Simulation summary

r²SCAN run on LaIrGe3 (No. 107) finished: calculated band gap E_g = 0.00 eV; vs lab value: band gap 0 eV (a metal, no gap)
HSE run on Na7O2Cl3 (No. 139) finished: calculated band gap E_g = 3.57 eV
r2SCAN+U run on BaTa2V2O11 (No. 166) finished: calculated band gap E_g = 3.10 eV; vs lab value: band gap 2.36 eV (powder, UV-vis diffuse reflectance)
HSE run on K4Hf5O12 (No. 164) finished: calculated band gap E_g = 4.73 eV
HSE run on MgIn2N2 (No. 166) finished: calculated band gap E_g = 1.05 eV
r2SCAN+rVV10 run on Sr3TlN (P63/mmc) finished: calculated band gap E_g = 0.00 eV
HSE run on Li2(BF4)F (No. 141) finished: calculated band gap E_g = 10.16 eV
HSE run on SrTeO3 (No. 11) finished: calculated band gap E_g = 3.08 eV
HSE run on MnWO4 (P2/c) finished: calculated band gap E_g = 3.53 eV
r²SCAN run on Mn6Fe7 (No. 166) finished: calculated band gap E_g = 0.00 eV
HSEsol run on Zr2CuSb3 (No. 115) finished: calculated band gap E_g = 0.00 eV
HSE run on YZr4O9 (P1) finished: calculated band gap E_g = 0.96 eV
HSE run on RuIn3 (No. 136) finished: calculated band gap E_g = 0.56 eV
GW (G0W0 from r2SCAN) run on Hg2Cd2ZnTe5 (No. 119) finished: calculated band gap E_g = 0.89 eV
G0W0 with spin-orbit coupling run on CaGa2GeN4 (I-42m) finished: calculated band gap E_g = 3.00 eV
HSE run on Rb2S2 (No. 189) finished: calculated band gap E_g = 2.65 eV